Simulation summary

Task: estimate the rev-vdW-DF2 result for W2MoSe3STe2 in Cm.
Answer: volume 21.7 A^3/atom

In the lab, SrAgBi (P63/mmc) shows a volume of 29.10 Å³/atom (diffraction).
Q: What does BLYP give for SrAgBi in #216?
A: The volume is 33.5 A^3/atom.